First-principles data

| compound | symmetry | case | theory | remark | result | measured |
|---|---|---|---|---|---|---|
| tetragonal Sr₄As₂O | No. 139 | - | DFT-PBEsol | - | volume 26.9 Å³/atom | - |
| rhombohedral ordered ZnS₀.₅Se₀.₅ | No. 160 | - | DFT-HSE06 | - | calculated band gap 2.49 eV | - |
| Ti3NbSi8 | C222 | - | SevenNet-l3i5 (machine-learned potential) | without LO-TO splitting | top optical phonon 435 cm-1 | - |
| tetragonal ordered Sn₀.₂₅Si₀.₇₅O₂ | No. 81 | - | mBJ | doubtful | hole mass (harmonic mean over directions) 7.001 m_e | - |
| cubic In₄FeMnO₈ | No. 216 | +2% equibiaxial strain in (001) | PW91 | not the ground state; doubtful | density of states within about 0.4 eV of the Fermi level 0.225 states/eV per atom; spin polarisation near the Fermi level -89.98 % | - |
| Ga3AlAs4 | P3m1 | at 3 GPa | HSEsol | - | calculated smallest direct gap 1.403 eV | Ga0.75Al0.25As (alloy, F-43m): band gap = 1.81 eV (film, 300 K, direct, reflectivity) |
| monoclinic ordered Cd₀.₇₅Hg₀.₂₅Te | No. 6 | - | DFT-r2SCAN | doubtful: it includes the strain energy of another functional's geometry | energy of formation -0.46 eV/atom | - |
| tetragonal ScFeBi₂O₆ | No. 123 | - | PBEsol+U | - | volume 12.0 Å³/atom | - |
| monoclinic ordered Mg₀.₂₅Zn₀.₇₅O | No. 8 | - | DFT-PBEsol | - | calculated band gap 1.23 eV | Mg0.25Zn0.75O (alloy, wurtzite, P63mc): band gap = 3.8 eV (film, 300 K, optical absorption) |
| monoclinic Ge₂Sb₂SeSTe₃ | No. 8 | pressure: 2 GPa | DFT-r2SCAN | - | longest distance from S to its first shell of neighbours 2.562 Å; change in volume -7.021 % | - |
| trigonal Zn₄SSe₂Te | No. 156 | +0.8% equibiaxial strain in (0001) | HSE06@PBE | - | calculated band gap 1.23 eV | - |
| cubic AlPd₃ | No. 221 | - | vdW-DF | - | density of states within about 0.2 eV of the Fermi level 0.788 states/eV per atom; mean Fermi velocity 3.441 10⁵ m/s | - |
| monoclinic AlFeLi₂O₄ | No. 7 | - | DFT-r2SCAN | - | net moment 0.62 μB/atom | - |
| low quartz (silicon(IV) oxide) | - | -1% equibiaxial strain in (0001) | MS2 | - | volume 12.6 Å³/atom | unstrained SiO2 (P3221): volume = 13.03 Å³/atom (diffraction) |
| InAu3O2 | Pmma | +1.5% uniaxial strain along [001] | DFT-r2SCAN | - | volume 19.4 Å³/atom | - |
| hexagonal AgCo | No. 187 | - | DFT-PBEsol | - | net moment 0.86 μB/atom | - |